DFT results

Compound  Symmetry  System  Method  Remark  Calculated band gap [eV]  measured
ScO2  P-1  -  HSE06  doubtful: the cell isn't fully relaxed  0.0  -
perovskite KTaO3  -  +1.5% biaxial strain in the (110) plane, other dimensions held  WC  -  1.9  unstrained KTaO3 (perovskite, Pm-3m): band gap = 3.5 eV
orthorhombic Mo5Pt3  Cmmm  -  optB88-vdW  -  0.0  -
orthorhombic MgHg4SeTe4  Imm2  at 4 GPa  LC-ωPBE  -  4.9  -
rhombohedral Cd2In2O5  R3m  on the lattice of Zn2In2O5  PBEsol  -  0.4  -
Sc4GaAlN6  Amm2  on the lattice of Sc4InAlN6  PBEsol  -  0.6  -
monoclinic Cu4Zr2Se3S3  Cm  -  r2SCAN  -  0.6  -
hexagonal BN  P-6m2  -  SCAN+rVV10  -  4.8  optical gap = 6.04 eV (deep-UV cryogenic micro-photoluminescence of the exciton)
BaPb2SnTe4  P4/mmm  -  DD-RSH-CAM  -  0.8  -
cubic Cs2MgPbCl6  Fm-3m  -  PBEsol  -  3.7  -
hexagonal LaCuSb  P-6m2  -  HSE06  -  0.0  -
cubic MgO2  Pa-3  -  HSE06  -  6.3  MgO2 (Pa-3): optical gap = 4.41 eV (nanostructure, UV-Vis absorption)
AsSeCl  R3m  -  LDA  -  1.0  -
tetragonal ZrTi2TaGe2  P4mm  -  optPBE-vdW  -  0.0  -
Ba2CdB2O6  C2/m  +1% uniaxial strain along [010]  evGW0@r2SCAN  -  5.6  -
rutile GeO2  P42/mnm  +4.5% shear strain between [001] and [110]  HSE06  doubtful: two programs disagree under PBEsol  3.8  unstrained GeO2 (rutile, P42/mnm): band gap = 4.68 eV
tetragonal SrTi2Ir3  P4/mmm  on the lattice of LaTi2Ir3  HISS  -  0.0  -
tetragonal PdNi2Ga  P4/mmm  -  HSE06  doubtful: it relaxed to a cell whose proportions differ from the given one's by over 8%  0.0  -
rhombohedral Sn5SSe3Te  R3m  -  TM  -  0.2  -
tetragonal HfTiCu  I4mm  +3% uniaxial strain along [100]  HSE06  -  0.0  -
Nb4W  I4/m  +1.5% biaxial strain in the (001) plane  r2SCAN  -  0.0  -
orthorhombic ordered W0.25Mo0.75C  Pmm2  -  LDA  -  0.0  -
tetragonal CuGaTe2  P-4m2  -  B3PW91  -  1.0  CuGaTe2 (chalcopyrite, I-42d): band gap = 1.24 eV
trigonal BaLuPd2Ga2  P-3m1  -  r2SCAN+SOC  -  0.0  -
triclinic CsAsH  P-1  -  SOGGA11-X  -  2.7  -
WV3S8  P-6m2  -  HSE06+D3(BJ)  -  0.0  -
β-GaSe  P63/mmc  -  evGW0@r2SCAN  -  2.1  band gap = 2.0 eV
zinc-blende MgSe  F-43m  +3% biaxial strain in the (001) plane, other dimensions held  vdW-DF  -  2.4  unstrained MgSe (zinc blende, F-43m): band gap = 4.05 eV (300 K)
Ca2SnGeSe4  P2/m  -0.75% biaxial strain in the (001) plane  DD-PBE0  -  1.5  -
monoclinic ScGaAl2N4  Cm  -3% uniaxial strain along [001], other dimensions held  DD-RSH-CAM  -  5.1  -
trigonal AlB7N8  P3m1  -0.5% biaxial strain in the (0001) plane  RS-DDH  -  4.8  -
trigonal MgPd3Ag2  P-3m1  -  HSE06  -  0.0  -